Calculated properties

According to DFT-HSE06, PbTiO₃ (R3m) (on the lattice of BaTiO3) has a calculated smallest direct gap of 3.822 eV.
At the WC level, a nanosheet of HfSe₃ (remark: doubtful: the gap is so narrow that the bands may be crossed or inverted) shows a calculated smallest direct gap of 0.606 eV.
According to DFT-PBEsol, KLa2TaO6 (P21/c) has a calculated smallest direct gap of 4.123 eV.
At the DFT-HSE06 level, ScGaAl₂N₄ (P4mm) (-3% uniaxial strain along [100]) shows a calculated smallest direct gap of 1.745 eV.
At the DFT (LDA) level, GaAl₃N₄ (Cm) (-2.25% biaxial strain in the (001) plane) shows a calculated smallest direct gap of 3.932 eV. When Al0.75Ga0.25N (alloy, wurtzite, P63mc) is measured, the band gap is 5.25 eV (film, 300 K, deep-UV photoluminescence).
According to WC, a nanosheet of Bi₂S₃ (+2% biaxial strain in its plane) has a calculated smallest direct gap of 1.378 eV.
According to HSE06@PBE, SiGe₂N₄ (P2₁/m) (at 12 GPa) has a calculated smallest direct gap of 5.075 eV.
At the DFT-PBE level, In₃AlN₄ (C2/m) shows a calculated smallest direct gap of 1.381 eV.
According to DFT-PBEsol, Y₂GaAlO₆ (P6̄m2) has a calculated smallest direct gap of 3.274 eV.
At the PBE0@PBE level, a sheet of As4Se3S3 (+4% uniaxial strain along a shortest lattice vector, other dimensions held) shows a calculated smallest direct gap of 3.631 eV.
At the HSE06@PBE level, KLi6BiO6 (R-3m) (+0.5% uniaxial strain along [1-100]) shows a calculated smallest direct gap of 3.021 eV.
At the HSE06@PBE level, a nanosheet of Ge₂SSe (+2.4% biaxial strain in its plane) shows a calculated smallest direct gap of 1.949 eV.